Simulation summary

When cesium strontium bismuth bromide (CsSrBiBr6) in #149 is calculated with r2SCAN with spin–orbit coupling, the valence spin splitting is 52 meV and the conduction spin splitting is 260 meV.
We ran r2SCAN on Nb5PdPt4 intermetallic in #123 and found that its permittivity at 633 nm (ε1) is -10 and its permittivity at 633 nm (ε2) is 33.
When potassium gadolinium molybdate in #2 is calculated with r2SCAN, the formation energy is -2.62 eV per atom.
We ran r2SCAN on La4In2C in I41/amd and found that its states at the Fermi level per eV per atom of its element (La 5d) is 0.89, its states at the Fermi level per eV per atom of its element (La 4f) is 0.089, its states at the Fermi level per eV per atom of its element (In 5s) is 0.028, its states at the Fermi level per eV per atom of its element (In 5p) is 0.34 and its states at the Fermi level per eV per atom of its element (C 2p) is 0.16.
We ran r2SCAN on Ge1 Hf4 P1 in #124 and found that its plasma frequency is 3.75 eV, its rms Fermi velocity is 5.57 ×10⁵ m/s, its resistivity times mean free path is 21.1 ×10⁻¹⁶ Ω m², its lowest plasma frequency is 2.21 eV, its highest plasma frequency is 5.69 eV and its resistivity times mean free path along best axis is 9.93 ×10⁻¹⁶ Ω m².
We ran r2SCAN+rVV10 on cesium bismuth bromide in #164 and found that its distance to the next valence band is 0.52 eV.
When FeCo7 intermetallic in #65 is calculated with r2SCAN, the plasma frequency is 6.94 eV, the rms Fermi velocity is 6.05 ×10⁵ m/s, the resistivity times mean free path is 7.81 ×10⁻¹⁶ Ω m², the lowest plasma frequency is 6.76 eV, the highest plasma frequency is 7.28 eV and the resistivity times mean free path along best axis is 6.21 ×10⁻¹⁶ Ω m².
When Zn6Al intermetallic in #125 is calculated with r2SCAN, the unscreened plasma energy of free electrons is 8.06 eV, the least unscreened plasma energy over polarisations is 7.73 eV, the lowest plasmon is 12.97 eV, the plasmonic quality −ε1/ε2 at 633 nm is 1.9, the sunlight absorbed by an opaque piece is 12 % and the daylight through a 10 nm film is 10 %.
We ran r2SCAN on NaCa2AtO6 in P21/c and found that its hole mass (at 5° from the normal to the bc plane) is 14 m_e, its hole mass (along b) is 20 m_e and its hole mass (at 5° from c) is 21 m_e.
When Ba2P2S6 in P21/c is calculated with HSE06, the theoretical least direct gap is 4.30 eV and the theoretical band gap with spin-orbit coupling is 4.30 eV. Experiment gives it a band gap of 4.3 eV (powder, 295 K, UV-vis diffuse reflectance).
When BaCaLa2Ru in P4/mmm is calculated with r2SCAN, the elastic constant (C11) is 65.4 GPa, the elastic constant (C12) is 29.5 GPa, the elastic constant (C13) is 15.9 GPa, the elastic constant (C33) is 49.6 GPa, the elastic constant (C44) is 13.1 GPa and the elastic constant (C66) is 22.4 GPa.
When NH4SmHP3O10 in P-1 is calculated with r2SCAN+rVV10 shifted to the HSE06 gap, the refractive index at 589 nm (at 40° from b) is 1.61, the refractive index at 589 nm (at 28° from a) is 1.63 and the refractive index at 589 nm (at 44° from c) is 1.63.
We ran r2SCAN on SrMg2SnGe in I4mm and found that its absorption of a small sphere in water (400 to 700 nm) is 12 μm²/μm³ and its absorption of a small sphere in water (700 to 1350 nm) is 3.1 μm²/μm³.
When CaMg4Cu2 intermetallic in #65 is calculated with r2SCAN, the plasma frequency is 6.65 eV, the rms Fermi velocity is 9.06 ×10⁵ m/s, the resistivity times mean free path is 10.5 ×10⁻¹⁶ Ω m², the lowest plasma frequency is 6.46 eV, the highest plasma frequency is 6.77 eV and the resistivity times mean free path along best axis is 9.95 ×10⁻¹⁶ Ω m².
When Ni3Rh3Ga in R-3 is calculated with r2SCAN, the resistivity times mean free path along worst axis is 16.1 ×10⁻¹⁶ Ω m² and the spin polarisation of current is 40 %.
We ran r2SCAN on cobalt zinc germanide (Co3Zn2Ge) in #12 and found that its elastic constant (C46) is -27.9 GPa.